{"formula": "Al₂ScTa", "sg": "P4/mmm", "xc": "r²SCAN", "remark": "the magnetic order is undecided", "max. atomic moment [Bohr magnetons]": 0.36, "magnetic polarization J [T]": 0.00, "magnitude of the spin polarisation of the Fermi-level density of states [%]": 0.00, "energy change from FM to the most stable non-FM ordering [meV per magnetic atom]": -1}
{"formula": "CaPt", "sg": "P2₁3", "xc": "r²SCAN", "computed band gap Eg [eV]": 0.05}
{"formula": "AgCs₂I₃", "sg": "Pnma", "xc": "r2SCAN+rVV10", "volumetric mass density [g/cm^3]": 4.60, "decomposition energy (negative if stable) [meV/atom]": -2, "cohesive energy per atom [eV per atom]": 2.79}
{"formula": "CuSr₂Zn", "sg": "P6₃/mmc", "xc": "r2SCAN+rVV10", "volumetric mass density [g/cm^3]": 3.92, "decomposition energy (negative if stable) [meV/atom]": -9, "cohesive energy per atom [eV per atom]": 2.55, "DOS at EF [per eV per atom]": 0.65}
{"formula": "Hf₂₂MgN₁₆O₂₄U", "sg": "Pm", "case": "(021) surface", "xc": "r²SCAN", "surface formation energy [J/m2]": 1.20}
{"formula": "HfIn₄Lu₁₅N₂₀", "sg": "R3m", "case": "compare: mixture", "xc": "RPBE", "GGA-RPBE atomic volume [A^3/atom]": 13.62, "formation energy computed using the RPBE functional [eV per atom]": -1.164}
{"formula": "B₈O₂₄V₇", "sg": "P1", "xc": "r2SCAN+U", "volumetric mass density [g/cm^3]": 3.84, "decomposition energy (negative if stable) [meV/atom]": 60}
{"formula": "BFN₂Sr₂", "sg": "Pnma", "xc": "r²SCAN", "heat of formation [eV per atom]": -2.00}
{"formula": "perovskite CaHfS₃", "case": "(101) surface, slab: large", "xc": "the study of adsorption in HSE06 (starting from r2SCAN+rVV10's structures)", "ΔE_ads(CO) at the HSE06 level [eV]": -0.43}
{"formula": "cubic SrTiO3", "sg": "Pm-3m", "xc": "r²SCAN", "net spin moment [Bohr magnetons per atom]": 0.00}
{"formula": "NbPo₂", "sg": "P6₃/mmc", "xc": "r2SCAN+rVV10", "remark": "the magnetic order is undecided", "max. atomic moment [Bohr magnetons]": 0.74, "magnetic polarization J [T]": 0.00, "energy change from FM to the most stable non-FM ordering [meV per magnetic atom]": -2}
{"formula": "O₃Rb₂Ti", "sg": "Cmcm", "xc": "r²SCAN", "heat of formation [eV per atom]": -2.62}
{"formula": "Hf3Pt2C2", "sg": "R-3m", "case": "(0001) surface", "xc": "r²SCAN", "WF [eV]": 4.16}
{"formula": "Cu₆H₂NiOs₇Ru₂Zn₂", "sg": "P3m1", "case": "spin polarization neglected", "xc": "r²SCAN", "V/N [A^3/atom]": 12.1}
{"formula": "Cd₆Hg₃Li₂Se₈SnTe₄", "sg": "P-4", "case": "(111) surface", "xc": "r2SCAN+rVV10", "remark": "may be polar", "surface formation energy [J/m2]": 0.48}
{"formula": "InMg₂Sc₇Se₂Te₁₄Ti", "sg": "R3m", "case": "Cu at an interstitial site", "xc": "r2SCAN+rVV10", "remark": "in a cell of 27 atoms, may include the filling of a band", "Cu binding energy (one added atom) [eV]": -0.16}
{"formula": "As₃GeLiSi₂", "sg": "Pnma", "xc": "HSE06", "computed band gap Eg [eV]": 1.60}
{"formula": "CsMnS₃Tb", "sg": "Cmcm", "xc": "HSE06", "remark": "4f levels left out", "computed smallest valence-to-conduction band separation at the same k-point [eV]": 3.14, "computed band gap with SOC [eV]": 3.09}
{"formula": "F₁₂LiMg₄Rh", "sg": "P2₁2₁2", "xc": "r²SCAN", "compression modulus [GPa]": 92}
{"formula": "Cu₃₁S₁₆", "sg": "P1", "xc": "r²SCAN", "V/N [A^3/atom]": 14.8}
{"formula": "GeMgO₃", "sg": "R3c", "xc": "HSEsol", "V/N [A^3/atom]": 9.2, "measured": "GeMgO3 (C2/c): volume 10.88 Å³/atom (293 K, diffraction)"}
{"formula": "Ti4Ni5Sb5", "sg": "I-4", "case": "(211) surface, no spin", "xc": "r²SCAN", "surface formation energy [J/m2]": 1.57}
{"formula": "SnGe25Si14", "sg": "P-4", "case": "(120) surface", "xc": "r²SCAN", "remark": "may be polar", "surface formation energy [J/m2]": 1.33}
{"formula": "Zr2GeO6", "sg": "I41/a", "xc": "r²SCAN", "V/N [A^3/atom]": 10.8}